{"formula": "8H-SiC", "sg": "No. 186", "xc": "DD-RSH-CAM", "computed minimum direct band gap [eV]": 4.205, "measured": "SiC (3C, F-43m): smallest direct gap = 6.0 eV (298 K)"}
{"formula": "α-Ti", "sg": "P63/mmc", "xc": "PBEsol", "density of states N(E) averaged over approximately EF ± 0.2 eV [states/eV per atom]": 1.138, "⟨vF⟩ [10⁵ m/s]": 2.535, "isotropic shear modulus μ (Hill approximation) [GPa]": 44.56, "E_Hill [GPa]": 118.8, "second-order elastic constant C11 [GPa]": 177.8, "second-order elastic constant C12 [GPa]": 92.34, "measured": "shear modulus = 45 GPa (298 K, annealed), Young's modulus = 116 GPa (ultrasonic pulse-echo), C11 = 162.4 GPa (hcp, single crystal, 298 K), C12 = 92 GPa (α, hexagonal close-packed, single crystal, 298 K, adiabatic)"}
{"formula": "tetragonal AuCuIn2Te4", "sg": "No. 121", "xc": "rev-vdW-DF2", "volume per atom [Å^3/atom]": 32.9}
{"formula": "monoclinic InAl2GaBAs5", "sg": "No. 8", "xc": "PET-MAD-S 1.6 (machine-learned potential)", "formation energy from the elements [eV/atom]": -0.32}
{"formula": "hexagonal OsB", "xc": "BLYP", "volume per atom [Å^3/atom]": 11.0}
{"formula": "B2AsN", "sg": "P-4m2", "case": "+0.5% biaxial strain in the (001) plane", "xc": "GFN1-xTB (tight binding)", "lowest ω_opt(Γ) (< 0 if imaginary) [cm-1]": 306.7}
{"formula": "Ti2ZrNi4Sb4", "sg": "I-42m", "xc": "PET-OMat-S (machine-learned potential)", "volume per atom [Å^3/atom]": 19.2}
{"formula": "trigonal Rb2LuScS4", "sg": "No. 164", "xc": "optB86b-vdW", "volume per atom [Å^3/atom]": 24.8}
{"formula": "trigonal Al3As2Sb", "sg": "No. 156", "xc": "r²SCAN", "remark": "without LO-TO splitting", "maximum zone-center phonon frequency (no LO-TO splitting) [cm-1]": 374}
{"formula": "Zn4SSe3", "sg": "Cm", "xc": "revM11", "computed minimum direct band gap [eV]": 7.275}
{"formula": "rhombohedral AgRhSe2", "sg": "No. 160", "xc": "r²SCAN", "formation energy from the elements [eV/atom]": -0.35}
{"formula": "cubic NaCaBi", "sg": "No. 216", "xc": "PBEsol on HSE06 bands + spin-orbit coupling", "orientation-averaged electron mobility at 300 K [cm²/(V s)]": 828.8}
{"formula": "trigonal LaSc2NC2", "sg": "No. 164", "xc": "HSE06", "computed band-gap energy [eV]": 0.00}
{"formula": "SrYAl2Ga2", "sg": "Imm2", "xc": "SevenNet-l3i5 (machine-learned potential)", "formation energy from the elements [eV/atom]": -0.44}
{"formula": "tetragonal CaGaAlTe4", "sg": "No. 125", "xc": "r²SCAN", "remark": "doubtful", "ε(0)": 13.9}
{"formula": "rhombohedral ZnAlPS", "sg": "No. 160", "xc": "PET-OMAD-S (machine-learned potential)", "volume per atom [Å^3/atom]": 19.8}
{"formula": "monoclinic B5N2P2As", "sg": "No. 8", "xc": "r²SCAN", "average distance d_avg from P to the 4 nearest atoms [angstrom]": 1.940}
{"formula": "cubic CrIr3", "sg": "No. 221", "case": "+1.5% biaxial strain in the (110) plane, other dimensions held", "xc": "r²SCAN", "average nearest-neighbor distance [angstrom]": 2.691, "shortest Cr nearest-neighbour distance [angstrom]": 2.691, "maximum first-shell bond length around chromium [angstrom]": 2.732}
{"formula": "orthorhombic MnNiIrSn", "sg": "No. 47", "xc": "WC", "density of states N(E) averaged over approximately EF ± 0.2 eV [states/eV per atom]": 0.507, "⟨vF⟩ [10⁵ m/s]": 3.484, "spin polarisation of the electronic states near the Fermi level [%]": -36.54, "largest atomic spin magnetic moment [μB]": 3.437}
{"formula": "trigonal TiPt2S2Se4", "sg": "No. 156", "case": "-1% biaxial strain in the (0001) plane", "xc": "r²SCAN+D3(BJ)", "strain perpendicular to the (0001) plane [%]": 1.639}
{"formula": "trigonal ordered HfS0.5SeTe0.5", "sg": "No. 156", "xc": "HSE06+D3(BJ)", "formation energy from the elements [eV/atom]": -1.47}
{"formula": "CaIn2Se4", "sg": "I422", "xc": "r²SCAN+D3(BJ)", "formation energy from the elements [eV/atom]": -1.09}
{"formula": "orthorhombic AuCu2Sn", "sg": "No. 38", "xc": "HSE06", "volume per atom [Å^3/atom]": 16.2}
{"formula": "Mn3Te4", "sg": "R-3m", "xc": "r²SCAN+rVV10", "formation energy from the elements [eV/atom]": -0.47}
{"formula": "β-Be3N2", "case": "-1.2% biaxial strain in the (0001) plane", "xc": "GLLB-SC", "computed minimum direct band gap [eV]": 7.091, "measured": "Be3N2 (Ia-3): band gap = 3.8 eV (film, ellipsometry)"}
{"formula": "orthorhombic La2Ag4ZnIn3", "sg": "No. 38", "xc": "PBEsol", "formation energy from the elements [eV/atom]": -0.29}
{"formula": "BaCuSn3", "sg": "I4mm", "xc": "r²SCAN", "volumetric mass density [g cm⁻³]": 6.872, "average nearest-neighbor distance [angstrom]": 2.863, "average distance d_avg from Cu to the 5 nearest atoms [angstrom]": 2.691}
{"formula": "InAl5As4Bi2", "sg": "P3m1", "xc": "PET-OMAD-S (machine-learned potential)", "second-order elastic constant C44 [GPa]": 20.31, "VRH Poisson's ratio": 0.318, "isotropic aggregate VP [km/s]": 4.059, "polycrystalline shear wave velocity [km/s]": 2.097, "Debye temperature derived from elastic moduli [K]": 234.9}
{"formula": "tetragonal CaSnSe2", "sg": "No. 123", "xc": "r²SCAN", "unit-cell edge length a [angstrom]": 4.232, "length of lattice vector c [angstrom]": 5.979, "volumetric mass density [g cm⁻³]": 4.911, "average nearest-neighbor distance [angstrom]": 2.990}
{"formula": "tetragonal Zr3Au2Ga", "sg": "No. 123", "xc": "r²SCAN+rVV10+SOC", "formation energy from the elements [eV/atom]": -0.60}
{"formula": "tetragonal Cs2AsOF5", "sg": "No. 107", "xc": "PBEsol", "formation energy from the elements [eV/atom]": -2.40}
{"formula": "Tl2FBr", "sg": "R-3m", "xc": "SG4", "second-order elastic constant C13 [GPa]": 23.49, "second-order elastic constant C33 [GPa]": 30.30, "second-order elastic constant C44 [GPa]": 15.13, "VRH Poisson's ratio": 0.377, "isotropic aggregate VP [km/s]": 2.159, "polycrystalline shear wave velocity [km/s]": 0.960}